tetragonal CrZrN2 (P4/mmm, no. 123) by revTPSS => magnetic moment 0.72 μB/atom
monoclinic PtCo2Fe (P2/m, no. 10), shear strain of +2.25% between the [010] and [100] directions by LDA => magnetic moment 1.54 μB/atom
NaBiV2O6 (P1) by PBE+U => magnetic moment 0.00 μB/atom
RhCo3 (Cmmm), +1.5% shear strain between [001] and [010] by PBE => magnetic moment 1.45 μB/atom
W4VN5 (I4/m) by LDA => magnetic moment 0.21 μB/atom
PdCo5 (P-6m2), +2.4% biaxial strain in the (11-20) plane by LDA => magnetic moment 1.43 μB/atom
orthorhombic Ni2PtFe (Pmmm, no. 47), (001) biaxial strain, ε = +0.8% by WC => magnetic moment 1.08 μB/atom
L10 iron platinum, +1% biaxial strain parallel to (001), zero out-of-plane strain by r2SCAN => magnetic moment 1.80 μB/atom [lab value: unstrained FePt (P4/mmm): net moment 1.7 μB/atom]
orthorhombic vanadium(II) selenide (Cmcm, no. 63) by HSE06 => magnetic moment 0.00 μB/atom
hexagonal Fe3SSe2 (P-6m2, no. 187) by WC => magnetic moment 1.10 μB/atom
VSe2 (P-3m1) by r²SCAN+rVV10 => magnetic moment 0.00 μB/atom
orthorhombic Ni3CoHf2Si4 (C222, no. 21) by RPBE => magnetic moment 0.09 μB/atom